DFT results

## tetragonal ordered BaZr$_{0.75}$Hf$_{0.25}$O$_3$ (P4/mmm)
PBEsol results
formation energy: -3.39 eV per atom

## orthorhombic Zr$_2$NiAuIn (Cmmm), +3.6% [001]/[010] shear strain
PBEsol results
density of states within about 0.2 eV of the Fermi level: 0.586 states/eV per atom
energy relative to the unstrained cell: 5.476 meV/atom
shear stress: 2.652 GPa

## cubic MgLu$_2$In (Fm$\bar{3}$m)
MACE-MPA-0 (machine-learned potential) results
volume: 25.3 Å³ per atom

## Rb2SrSnIBr5 (Pmmm), at 1 GPa
PBEsol results
computed smallest direct gap: 0.954 eV

## cubic YGe$_2$TaO$_6$ (Fm$\bar{3}$m)
PBE results
electron effective mass: 0.29 electron masses

## tetragonal MnFe$_2$Pt$_9$ (P4/mmm)
PBE results
magnetic moment: 1.08 μB per atom

## orthorhombic ordered AlP$_{0.5}$As$_{0.25}$Sb$_{0.25}$ (Pmm2), +3% uniaxial deformation along [001]
r²SCAN results
computed band gap: 0.63 eV

## tetragonal Ni$_3$Cu$_3$Al$_2$ (P$\bar{4}$m2)
PET-OMat-S (machine-learned potential) results
elastic constant C44: 102.9 GPa
Poisson's ratio (Hill average): 0.325
longitudinal speed of sound in a polycrystal: 5.684 km/s
transverse speed of sound in a polycrystal: 2.894 km/s
elastic Debye temperature: 424.8 K

## trigonal ordered Cd$_{0.5}$Zn$_{0.5}$Te (P3m1), (0001) plane strained biaxially by -0.75%
PBE+D3(BJ) results
volume: 30.8 Å³ per atom

## trigonal ordered In$_{0.25}$Ga$_{0.25}$Al$_{0.5}$Sb (P3m1), -3% biaxial strain in (0001), no Poisson relaxation
HSE06 results
computed band gap: 0.82 eV

## cubic RbPbBr$_3$ (Pm$\bar{3}$m), keeping the CsPbBr$_3$ lattice
PBEsol results
hole mass (harmonic mean over directions): 0.131 m_e

## tetragonal AgAl (P4/mmm)
PBEsol results
volume: 16.1 Å³ per atom
experiment: AgAl (R-3m): volume = 17.18 Å³/atom (diffraction)

## PbSb2O6-type SrSb$_2$O$_6$, -3.6% biaxial strain in (0001), no Poisson relaxation
PBE results
computed smallest direct gap: 3.678 eV

## rocksalt LiCl (Fm$\bar{3}$m), (110) plane strained biaxially by +1%
PBE0 results
computed smallest direct gap: 8.576 eV
experiment: unstrained LiCl (rock salt, Fm-3m): band gap = 9.4 eV (mostly low-temperature values)

## hexagonal BeY$_2$As$_2$Te (P$\bar{6}$m2)
SevenNet-l3i5 (machine-learned potential) results
volume: 29.1 Å³ per atom

## trigonal ordered Mg$_{0.25}$Hg$_{0.25}$Zn$_{0.5}$O (P3m1)
PBE results
lowest optical phonon at the zone centre (negative if imaginary): 26.59 cm⁻¹